Computed values

| Crystal | Symmetry | Case | Theory | Remark | Result | experimental value |
|---|---|---|---|---|---|---|
| Ir-Mn compound IrMn | P4/mmm | +3.6% shear strain between [110] and [001] | HSE06 | doubtful | strain energy per atom 6.707 meV atom⁻¹; shearing stress 4.104 GPa | - |
| thallium silver platinum fluoride TlAgPtF$_{6}$ | P312 | - | WC | - | hole effective mass (harmonic mean over directions) 3.303 mₑ | - |
| strontium calcium nitride SrCa$_{2}$N$_{2}$ | P$\bar{3}$m1 | - | HSE06 | - | computed smallest direct gap 2.941 eV; hole effective mass (harmonic mean over directions) 1.392 mₑ | - |
| zirconium rhenium aluminum silicide Zr$_{3}$ReAl$_{3}$Si$_{2}$ | P$\bar{6}$2m | +1% uniaxial strain along [0001] | GGA-PBEsol | - | average volume per atom 17.0 A^3/atom | - |
| Fe-Pt-Zn compound Fe$_{2}$Pt$_{5}$Zn | I4/mmm | spins ferromagnetic | mBEEF | - | density of states N(E) averaged over approximately E$_{F}$ ± 0.4 eV 0.649 states/eV per atom; near-E$_{F}$ spin polarization -13.89 %; largest local magnetic moment (spin contribution) 3.220 μB | - |
| Cs2KIrO6 | Fm-3m | - | LDA | - | computed smallest direct gap 0.515 eV | - |
| Ni$_{3}$SbI$_{3}$ | Pm | - | GGA-PBEsol | without LO-TO splitting | highest optical phonon frequency at Γ 239 cm-1 | - |
| Ba2PtCu | R3m | -0.75% biaxial strain in the (0001) plane | optB88-vdW | - | density of states N(E) averaged over approximately E$_{F}$ ± 0.2 eV 0.891 states/eV per atom; ⟨v$_{F}$⟩ 3.177 10⁵ m/s; strain energy per atom 0.700 meV atom⁻¹; average in-plane stress (σ$_{xx}$ + σ$_{yy}$)/2 (tensile > 0) -0.544 GPa | - |
| BeHg$_{2}$SeTe$_{2}$ | Imm2 | - | GGA-PBEsol | doubtful: the gap is so narrow that the bands may be crossed or inverted | computed smallest direct gap 0.020 eV | - |
| fergusonite YNbO4 | C2/c | - | HSE06 | - | computed bandgap 5.27 eV | band gap = 4.4 eV (transmittance) |
| C$_{10}$H$_{8}$N$_{2}$S$_{2}$ | P2$_{1}$/c | at 1.5 GPa | DSH | - | computed bandgap 4.60 eV | - |
| C$_{7}$H$_{5}$Br$_{2}$NO$_{2}$ | P$\bar{1}$ | - | TASK | - | computed smallest direct gap 3.277 eV | - |
| cesium indium zinc fluoride CsInZnF$_{6}$ | P312 | - | GGA-PBEsol | - | average electron effective mass 0.61 mₑ | - |
| zirconium vanadium niobium antimonide ZrVNbSb | I4/mmm | - | GGA-PBEsol | without LO-TO splitting | highest optical phonon frequency at Γ 236 cm-1 | - |
| Ni3Fe | Pmmn | - | GAM | - | magnetization M 1.20 μB per atom | Ni3Fe (Cu3Au type, Pm-3m): saturation moment per atom = 1.2 μB (ordered, approximate) |
| Gd-Fe-In compound Gd$_{3}$FeIn | Pm$\bar{3}$m | - | r²SCAN | doubtful | magnetization M 4.22 μB per atom | - |
| Ca$_{2}$MgAsN | P4/mmm | - | HSE06 | without LO-TO splitting | highest optical phonon frequency at Γ 542 cm-1 | - |
| tantalum phosphide TaP | I4$_{1}$md | +3% biaxial strain in the (100) plane | WC | - | R(589 nm) 49.00 %; optical constant n at 589 nm 4.068; optical constant k at λ = 589 nm 2.495; optical constant n at 193 nm 2.303; optical constant k at λ = 193 nm 2.833 | - |
| copper tin zinc oxide CuSn$_{3}$Zn$_{2}$O$_{6}$ | Cmm2 | - | rev-vdW-DF2 | - | average volume per atom 17.8 A^3/atom | - |
| Hg$_{2}$Cd$_{2}$S$_{3}$Te | P4mm | - | MACE-MPA-0 (machine-learned potential) | - | lowest optical phonon frequency at Γ (imaginary shown as negative) 16.95 cm-1 | - |
| Ti-Co compound TiCo$_{3}$ | Fm$\bar{3}$m | - | MACE-MPA-0 (machine-learned potential) | - | average volume per atom 11.9 A^3/atom | TiCo3 (Pm-3m): volume = 11.38 Å³/atom (diffraction) |
| W-Ru-Co compound W$_{2}$RuCo$_{3}$ | R$\bar{3}$m | - | TM | - | density of states N(E) averaged over approximately E$_{F}$ ± 0.2 eV 1.062 states/eV per atom; near-E$_{F}$ spin polarization -20.08 %; largest local magnetic moment (spin contribution) 1.238 μB | - |
| C14H24N2NiO15P4 | C2/c | at 1.5 GPa | PBEsol+SOC | - | largest local magnetic moment (spin contribution) 1.549 μB; largest absolute orbital contribution to an atom's magnetic moment 0.120 μB | - |
| Mo3MnIr4 | Cmmm | - | PET-OMat-S (machine-learned potential) | without LO-TO splitting | highest optical phonon frequency at Γ 212 cm-1 | - |